{"formula": "orthorhombic TlAuS", "sg": "Cmce", "case": "(001) face", "xc": "r2SCAN meta-GGA", "IP [eV]": 3.91}
{"formula": "triclinic Tl2PtAs4Se8", "sg": "P-1", "case": "(011) face", "xc": "r2SCAN+rVV10", "IP [eV]": 5.23}
{"formula": "GeSiB5", "sg": "Cm", "case": "(010) surface", "xc": "r2SCAN+rVV10", "IP [eV]": 4.92}
{"formula": "Y2Si2O7", "sg": "Fd-3m", "case": "(110) surface", "xc": "r2SCAN meta-GGA", "IP [eV]": 5.53}
{"formula": "tetragonal PbLa2S4", "sg": "I-42d", "case": "(100) face", "xc": "r2SCAN meta-GGA", "IP [eV]": 5.03}
{"formula": "tetragonal SrAcGaTiO6", "sg": "P4/nmm", "case": "(211) face", "xc": "r2SCAN meta-GGA", "IP [eV]": 5.74}
{"formula": "monoclinic NaAlSi6O(CN2)4N6", "sg": "P21", "case": "(10-2) face", "xc": "r2SCAN meta-GGA", "IP [eV]": 5.90}
{"formula": "rhombohedral BeGa2O4", "sg": "R-3", "case": "(0001) face", "xc": "r2SCAN meta-GGA", "IP [eV]": 6.82}
{"formula": "monoclinic In2Ga2Hf5O16", "sg": "C2/m", "case": "(001) face", "xc": "r2SCAN meta-GGA", "IP [eV]": 6.69}
{"formula": "trigonal Li3YAs2", "sg": "P-3m1", "case": "(0001) face", "xc": "r2SCAN meta-GGA", "IP [eV]": 3.04}
{"formula": "tetragonal K2ZnV2O7", "sg": "P42/mnm", "case": "(001) face", "xc": "r2SCAN+U", "IP [eV]": 4.44}
{"formula": "orthorhombic PtHfO4", "sg": "Cmmm", "case": "(010) face", "xc": "r2SCAN meta-GGA", "IP [eV]": 6.13}
{"formula": "orthorhombic La3AlPo6", "sg": "Cmc21", "case": "(110) face", "xc": "r2SCAN meta-GGA", "IP [eV]": 4.33}
{"formula": "α-germanium selenide", "case": "(100) face", "experiment": "ionisation energy = 5.12 eV (orthorhombic layered, (100) face, UPS)", "xc": "r2SCAN+rVV10", "IP [eV]": 4.99}
{"formula": "AlIrTeO6", "sg": "P42nm", "case": "(110) surface", "xc": "r2SCAN meta-GGA", "IP [eV]": 6.28}
{"formula": "Cs2HgCdBr6", "sg": "Fm-3m", "case": "(210) surface", "xc": "r2SCAN meta-GGA", "IP [eV]": 6.45}
{"formula": "rhombohedral Al7O3N5", "sg": "R3m", "case": "(11-20) face", "xc": "r2SCAN meta-GGA", "IP [eV]": 5.02}
{"formula": "monoclinic LiNb3O5F6", "sg": "C2/c", "case": "(001) face", "xc": "r2SCAN meta-GGA", "IP [eV]": 7.89}
{"formula": "Cu2Pt4SiB2S10", "sg": "P2221", "case": "(010) surface", "xc": "r2SCAN meta-GGA", "IP [eV]": 6.31}
{"formula": "AgCoPtO4", "sg": "Imma", "case": "(110) surface, no spin", "xc": "r2SCAN meta-GGA", "IP [eV]": 5.03}
{"formula": "monoclinic Ag2HgO2", "sg": "P21/c", "case": "(302) face", "xc": "r2SCAN+rVV10", "IP [eV]": 5.92}
{"formula": "tetragonal SrPb4Se5", "sg": "I4/m", "case": "(130) face", "xc": "r2SCAN+rVV10", "IP [eV]": 4.66}
{"formula": "trigonal Cu2InGaO4", "sg": "P-3m1", "case": "(10-10) face", "xc": "r2SCAN+rVV10", "IP [eV]": 5.02}
{"formula": "orthorhombic BeSiS3", "sg": "C2221", "case": "(110) face", "xc": "r2SCAN+rVV10", "IP [eV]": 6.50}